1. delafossite CuAlO2 in R-3m, -0.8% uniaxial strain along [11-20]: PBEsol static dielectric constant 9.7; vs observed: unstrained CuAlO2 (R-3m): static permittivity = 9.3 (single crystal, in the basal plane, infrared reflectance and fringe fit)
2. ordered AlAs₀.₄Sb₀.₆ in #44: PBEsol (remark: doubtful) static dielectric constant 12.9
3. ordered Cs₀.₆Li₀.₄Br in #44: PBEsol static dielectric constant 7.6
4. FrCs₂I₃Cl₆ in #12: PBEsol static dielectric constant 8.8
5. Cs₂LiAlF₆ in #164: r2SCAN static dielectric constant 7.3
6. RbK2LaBr6 in R3: PBEsol static dielectric constant 5.7
7. ordered KTa₀.₅Nb₀.₅O₃ in #146: r2SCAN static dielectric constant 10.6; vs observed: KTa0.5Nb0.5O3 (alloy): static permittivity = 290 (at 12.5 GHz, 350 nm film on R-plane sapphire, resonant cavity)
8. Al₂WO₆ in #162, -1.2% biaxial strain parallel to (0001): r2SCAN static dielectric constant 22.6
9. CaSnF₆ in #149: r2SCAN+D3(BJ) static dielectric constant 5.4
10. Ra₄As₃PH₄ in #160: r2SCAN (remark: doubtful) static dielectric constant 13.7
11. Ag₂ZnGeS₄ in #7, constrained to the Ag₂ZnSiS₄ lattice: r2SCAN static dielectric constant 8.7
12. BaB₂SnO₆ in #148, -1% biaxial strain parallel to (0001): PBEsol static dielectric constant 10.7; vs observed: unstrained BaB2SnO6 (R-3): static permittivity = 8.5 (low-temperature cofired ceramic)
13. Cs₂MoO₂S₂ in #15, -3.6% biaxial strain parallel to (001): r2SCAN static dielectric constant 5.8
14. wurtsalt ZnZrN2 in P3m1: PBEsol static dielectric constant 35.7
15. cubic perovskite BaZrO₃, +4.5% shear deformation between [110] and [001]: SG4 static dielectric constant 75.6; vs observed: unstrained BaZrO3 (cubic perovskite, Pm-3m): static permittivity = 40 (ceramic, 10 K, dielectric spectroscopy)
16. K₂ZrTeO₆ in #225: r2SCAN+D3(BJ) static dielectric constant 16.7
17. ordered Mg₀.₂₅Cd₀.₅Hg₀.₂₅S in #121, -0.5% biaxial strain parallel to (001): PBEsol (remark: doubtful) static dielectric constant 10.6
18. La₅YO₉ in #156: PBEsol static dielectric constant 25.3
19. BaCaZnTe₃ in #63: PBEsol static dielectric constant 14.7
20. K₃YLu₂Te₆ in #12: r2SCAN static dielectric constant 11.7
21. Ca₃SeO₆ in #148: PBEsol static dielectric constant 15.4
22. Sb₂O₅ in #43, +2% biaxial strain parallel to (001): PBEsol (remark: doubtful) static dielectric constant 10.9; vs observed: Sb2O5 (phase not stated): static permittivity = 20 (anodic passive film on the metal)
23. ordered Y₂Se₀.₅S₂.₅ in #8: r2SCAN static dielectric constant 15.0
24. Na2CuGaF6 in C2/m: r2SCAN+D4 static dielectric constant 5.1